orthorhombic erbium orthoferrite; revPBE+D3 (remark: in its own antiferromagnetic order; 4f moments left out); magnetic moment per atom 0.0 μB per atom
Ti3SiC2 (P63/mmc); r²SCANh; magnetic moment per atom 0.0 μB per atom
tetragonal La3Si2 (P4/mbm); AM05; magnetic moment per atom 0.0 μB per atom
cubic thallium manganese chloride; r²SCAN+rVV10 (remark: in its own antiferromagnetic order); magnetic moment per atom 0.0 μB per atom
trigonal MnBr2 (manganese bromide) (P-3m1); optB88-vdW (remark: in its own antiferromagnetic order); magnetic moment per atom 0.0 μB per atom
rhombohedral Sr3Cr2O8 (R-3m); PBE; magnetic moment per atom 0.2 μB per atom [observed: Sr3Cr2O8 (monoclinic, orbitally ordered, C2/c): saturation moment per atom = 0.1515 μB (single crystal, in a saturating field, 1.5 K, pulsed high-field magnetisation)]
MnP-type cobalt monophosphide; LDA; magnetic moment per atom 0.0 μB per atom
half-Heusler GdPdBi; RPBE (remark: in its own antiferromagnetic order); magnetic moment per atom 0.0 μB per atom
jacobsite (manganese ferrite); PBE0; magnetic moment per atom 0.7 μB per atom [observed: saturation moment per atom = 0.643 μB (spinel)]
EuSe2 (I4/mcm); r²SCAN; magnetic moment per atom 2.3 μB per atom [observed: saturation moment per atom = 2.333 μB (tetragonal, single crystal, in a saturating field, 2 K, isothermal magnetisation)]
NbCo3 (P63mc); AM05; magnetic moment per atom 0.4 μB per atom [observed: NbCo3 (C15, Fd-3m): saturation moment per atom = 0.128 μB]
monoclinic TaCl3 (tantalum trichloride) (C2/m); vdW-DF2; magnetic moment per atom 0.0 μB per atom
lawrencite (FeCl2) (R-3m); revPBE (remark: it relaxed far from the starting structure); magnetic moment per atom 1.3 μB per atom [observed: saturation moment per atom = 1.467 μB (single crystal, in a saturating field, 4.2 K, saturation magnetisation above the metamagnetic transition)]
B2 YRh; PBE; magnetic moment per atom 0.0 μB per atom
β-pyrochlore RbOs2O6; BLYP; magnetic moment per atom 0.0 μB per atom
cubic Laves phase GdAl2; PBEsol; magnetic moment per atom 2.5 μB per atom [observed: saturation moment per atom = 2.277 μB (pendulum magnetometer)]
FeSi-type manganese monosilicide; BEEF-vdW; magnetic moment per atom 0.5 μB per atom [observed: saturation moment per atom = 0.2 μB (cubic B20, single crystal, SQUID magnetometry)]
hexagonal Fe2BP3O12 (P63/m); r²SCAN+rVV10 (remark: in its own antiferromagnetic order); magnetic moment per atom 0.0 μB per atom
B2 LuIr (Pm-3m); AM05; magnetic moment per atom 0.0 μB per atom
B20 CoSi (P213); BEEF-vdW; magnetic moment per atom 0.0 μB per atom
orthorhombic NdFeO3 (neodymium orthoferrite) (Pnma); PBE (remark: in its own antiferromagnetic order; 4f moments left out); magnetic moment per atom 0.0 μB per atom
Cr3Ir (Pm-3n); vdW-DF2 (remark: in its own antiferromagnetic order); magnetic moment per atom 0.0 μB per atom
perovskite sodium manganese trifluoride; revPBE (remark: in its own antiferromagnetic order); magnetic moment per atom 0.0 μB per atom
Eu2W3O12 (C2/c); PBE+D3 (remark: D3 may have made this false); magnetic moment per atom 0.7 μB per atom
monoclinic BaCuB2O5 (C2); r²SCAN0; magnetic moment per atom 0.1 μB per atom
niobium iron antimonide half-Heusler; HSE06+D3; magnetic moment per atom 0.0 μB per atom
Ni2P (P-62m); PBE+U; magnetic moment per atom 0.1 μB per atom
delta-TiH2 (Fm-3m); LDA; magnetic moment per atom 0.0 μB per atom
GdRh2Si2 (I4/mmm); vdW-DF-cx (remark: in its own antiferromagnetic order); magnetic moment per atom 0.0 μB per atom
Heusler Pd2HfIn; revPBE+D3; magnetic moment per atom 0.0 μB per atom
MnAl2O4 spinel (Fd-3m); PBEsol (remark: in its own antiferromagnetic order); magnetic moment per atom 0.0 μB per atom
CsCl-type TiCo; B3LYP; magnetic moment per atom 0.5 μB per atom